{"compound": "ordered K0.5Li0.5TlO", "space_group": "Cm", "method": "PBEsol", "cell volume per atom [Å^3/atom]": 21}
{"compound": "ZrNbSn", "space_group": "I4/mmm", "system": "+2% biaxial strain in the (110) plane", "method": "r2SCAN+D3(BJ)-ATM", "cell volume per atom [Å^3/atom]": 22}
{"compound": "AlNi2Ta", "space_group": "Immm", "method": "EAM (force field)", "cell volume per atom [Å^3/atom]": 14}
{"compound": "PtTiZr", "space_group": "I4mm", "method": "LDA", "cell volume per atom [Å^3/atom]": 17}
{"compound": "boron nitride", "space_group": "P-6m2", "method": "rev-vdW-DF2", "cell volume per atom [Å^3/atom]": 9, "measured": "BN (F-43m): volume 5.91 Å³/atom (diffraction)"}
{"compound": "YLa2Mg", "space_group": "P4mm", "method": "PBEsol", "cell volume per atom [Å^3/atom]": 31}
{"compound": "MoNbV2", "space_group": "P4/mmm", "method": "r²SCAN", "cell volume per atom [Å^3/atom]": 15}
{"compound": "MgLu2Zn", "space_group": "Fm-3m", "method": "HSE06", "cell volume per atom [Å^3/atom]": 24}
{"compound": "AgInCl4", "space_group": "I-4", "system": "at 1.5 GPa", "method": "r²SCAN", "cell volume per atom [Å^3/atom]": 27}
{"compound": "MgAg2GeSe4", "space_group": "I-4", "system": "+1.6% uniaxial strain along [100]", "method": "HSE06", "cell volume per atom [Å^3/atom]": 26}
{"compound": "TaTi2Ru3", "space_group": "P4/mmm", "method": "PBEsol", "cell volume per atom [Å^3/atom]": 15}
{"compound": "PdMg5", "space_group": "P4/mmm", "method": "optB88-vdW", "remark": "doubtful: it relaxed to a cell whose proportions differ from the given one's by over 8%", "cell volume per atom [Å^3/atom]": 20}